Simulation summary

GGA-PBE run on TiTaNb5N7 (space group I4mm) finished: volume = 10.6 Å³/atom
GGA-PBEsol run on Sr2WTeO8 (space group I-4) finished: volume = 14.5 Å³/atom
GGA-PBEsol run on alpha-TeO2 finished: volume = 14.4 Å³/atom; vs experiment: volume = 14.70 Å³/atom (diffraction)
PET-OMAD-S (machine-learned potential) run on InAl3Sb4 (space group Amm2), -1% uniaxial strain along [001] finished: volume = 30.3 Å³/atom